Q: What does DFT-PBEsol give for L12 Co₃Nb (Pm3̄m) (pressure: 7.5 GPa)?
A: The atomic volume is 11.3 Å3/atom.

Q: What does DFT-PBE give for tetragonal InTe (I4/mcm)?
A: The atomic volume is 33.7 Å3/atom.
Experimentally, InTe (Fm-3m) has a volume of 29.22 Å³/atom (diffraction).

Q: What does rev-vdW-DF2 give for Mo₂W₂Se₅Te₃ (P3m1)?
A: The atomic volume is 22.3 Å3/atom.

Q: What does DFT (LDA) give for In₄BrClI₂ (Cm)?
A: The atomic volume is 30.9 Å3/atom.

Task: estimate the DFT-r2SCAN result for Te (Pm3̄m) (pressure: 3 GPa).
Answer: atomic volume 30.8 Å3/atom
Experimentally, Te (P3121) at ambient pressure has a volume of 34.00 Å³/atom (diffraction).

Task: estimate the DFT-r2SCAN result for Zn₃Cd₂S₄Se (R3m) (pressure: 1.5 GPa).
Answer: atomic volume 22.0 Å3/atom

Q: What does MEAM (force field) give for Al?
A: The atomic volume is 16.5 Å3/atom.
Measurements on it find a volume of 16.60 Å³/atom (diffraction).

Q: What does DFT-PBEsol give for Pt2Mo-type Ni₂Mo (Immm) (+2% (001) biaxial strain)?
A: The atomic volume is 12.2 Å3/atom.

Task: estimate the revPBE result for BaSrHf2O6 (P4/mmm) (at 5 GPa).
Answer: atomic volume 14.4 Å3/atom

Task: estimate the SCAN result for the Ni-Ga compound Ni₂Ga₃ (P3̄m1).
Answer: atomic volume 13.4 Å3/atom
Experimentally, it has a volume of 13.89 Å³/atom (diffraction).

Q: What does DFT-PBEsol give for ordered Na₀.₅Li₀.₅Te (P6₃/mmc)?
A: The atomic volume is 28.4 Å3/atom.

Task: estimate the DFT-PBE result for barium hafnium sulfide (BaHfS₃) (P4mm).
Answer: atomic volume 25.1 Å3/atom